DFT results

* TiPdSi (Pnma), Ga replacing Si (Ga_Si), substituted fraction x = 1/16: HSE06 (remark: doubtful: it includes the strain energy of another functional's geometry) substitution energy E_sub 1.02 eV
* Zr4PtGa(100) surface (I422), film thickness 13.3 Å: mBEEF (remark: doubtful: it includes the strain energy of another functional's geometry) surface energy per unit area 1.89 J m⁻²
* Ag4Hg2Sn2S5ClSe2 (P1), dopants on nearby sites: PET-OMat-S (machine-learned potential) pair interaction energy (negative = attractive) -0.314 eV
* CrZrCN (R3m), Hf replacing Zr (Hf_Zr), Hf doping level: 25%: r2SCAN (remark: not the ground state) DOS within ~0.4 eV of EF 0.267 states/eV per atom, spin polarization P close to the Fermi level 59.07 %, total spin magnetic moment of the cell 10.94 μ_B, maximum spin magnetic moment on a single atom 2.554 μ_B
* CoRuNi2Si2 (Pmn21): PBEsol V/N 11.2 Å3/atom
* NbMoNi14 (P4/mmm): PBEsol+DMFT largest paramagnetic-state d-shell local moment at long times 0.501 μ_B, max. d-shell μ_inst 1.782 μ_B
* Zr5Rh4Cu(110) surface (P4/mmm), film thickness 7.0 Å: r2SCAN+SOC DOS within ~0.2 eV of EF 0.661 states/eV per atom
* Pt5Cu6Zn (Immm), neutral vacant Pt site (Va_Pt) (site 2 of 3), 36 atoms per supercell: r2SCAN (remark: doubtful: the average over energy may be far from the value at the Fermi level itself, and can even change the other way) DOS within ~0.4 eV of EF 0.547 states/eV per atom
* IrO2 (P42/mnm), Cd substituting for Ir, 1 in 8: HSE06 substitution energy E_sub 1.72 eV
* CsTlCl2 (R3m), Cd replacing Tl (Cd_Tl), Cd doping level: 25%: r2SCAN+SOC total spin magnetic moment of the cell 0.998 μ_B, maximum spin magnetic moment on a single atom 0.321 μ_B, maximum absolute local orbital moment 0.002 μ_B
* RaAs3 (C2/m), La replacing Ra (La_Ra), substituted fraction x = 1/8: r2SCAN+SOC DOS within ~0.4 eV of EF 0.201 states/eV per atom
* pyrite-type PbO2 (Pa-3), Ga replacing Pb (Ga_Pb), substituted fraction x = 1/8: r2SCAN substitution energy E_sub -0.20 eV
* Lu2CAt2 (P-3m1), sheet, 2 layers: LDA DOS within ~0.2 eV of EF 0.120 states/eV per atom
* SrZnO2(010) surface (Pna21), film thickness 10.8 Å: vdW-DF-cx theoretical band gap 2.19 eV [observed: SrZnO2 (Pnma): band gap 3.95 eV (nanostructure, optical absorption edge)]
* ordered Cd0.6Hg0.4Te(100) surface (Imm2), film thickness 6.9 Å: PBEsol E_vac − E_CBM 3.91 eV
* Cd2OS (I-42d), P replacing S (P_S), P doping level: 25%: rMGGAC total spin magnetic moment of the cell 1 μ_B, maximum spin magnetic moment on a single atom 0.304 μ_B
* NbMo2(001) surface (I4/mmm), film thickness 14.3 Å: optPBE-vdW DOS within ~0.2 eV of EF 1.185 states/eV per atom
* Zn2Au10Ga9Sb9 (P3), long dopant–dopant distance: HSE06 (remark: doubtful: it includes the strain energy of another functional's geometry) pair interaction energy (negative = attractive) -0.183 eV
* Rh3CuZn2, (010)-cut slab, ~13 Å thick ({110} of the parent cubic lattice), outermost Cu replaced by Au: PBEsol work function φ 5.22 eV
* TaCu2 (P6/mmm), (11-20) surface, 8.4 Å film: HSE06 theoretical band gap 0.00 eV
* Ag2CdSiSe4 (I-42m), Cu replacing Cd (Cu_Cd), substituted fraction x = 1/4: MACE-MPA-0+D3(BJ) (machine-learned potential) substitution energy E_sub 0.98 eV
* Ta2Ni3 (P4/nmm): EAM (force field) (remark: doubtful: it relaxed to a cell whose proportions differ from the given one's by over 8%) V/N 13.3 Å3/atom
* MgTiZn6 (P4/mmm): AM05 DOS within ~0.4 eV of EF 0.526 states/eV per atom
* Ba2SnTe3(001) surface (C2/c), film thickness 13.6 Å: HISS theoretical band gap 2.33 eV
* NbNiAl2 (I-4m2): PET-OMat-S (machine-learned potential) V/N 14.8 Å3/atom
* BaIrGa2 (P63/mmc), Pb replacing Ga (Pb_Ga), substituted fraction x = 1/16: r2SCAN substitution energy E_sub 0.61 eV
* Al2Ga3NP4 (C2): GFN1-xTB (tight binding) G_VRH 40.19 GPa, E_Hill 101.7 GPa, highest phonon frequency at q = 0 for the cell used in the calculation 442.4 cm^-1, energy relative to the composition-weighted average of Al5NP4 and Ga5NP4 in their I-4 forms -56.85 meV per atom, VRH Poisson's ratio 0.265, Vickers hardness (empirical model) 6.069 GPa
* RhPtGe(110) surface (F-43m), film thickness 6.1 Å: PBEsol work function φ 5.20 eV
* TiS2 (I4/m), neutral vacant S site (Va_S) (site 2 of 2), 36 atoms per supercell: DD-PBE0 (remark: doubtful: the moment doesn't fit the electron count, so bands are partly filled on this k-mesh) theoretical largest Eg near the Fermi energy 0.584 eV, theoretical gap between the highest occupied and lowest unoccupied levels 0.000 eV, total spin magnetic moment of the cell 1 μ_B, maximum spin magnetic moment on a single atom 0.382 μ_B [observed: undoped TiS2 (CdI2 type, P-3m1): band gap 0.3 eV (single crystal)]
* Ag3AuSe2 (R32), (10-10) surface, 8.4 Å film: r2SCAN E_vac − E_CBM 4.83 eV
* ordered Cs0.2Rb0.8Br (Immm): r2SCAN ΔHf -2.09 eV atom⁻¹
* YInAl4N6 (Cm), Ge replacing Al (Ge_Al) (site 1 of 2), substituted fraction x = 1/12: HSE06 substitution energy E_sub 4.21 eV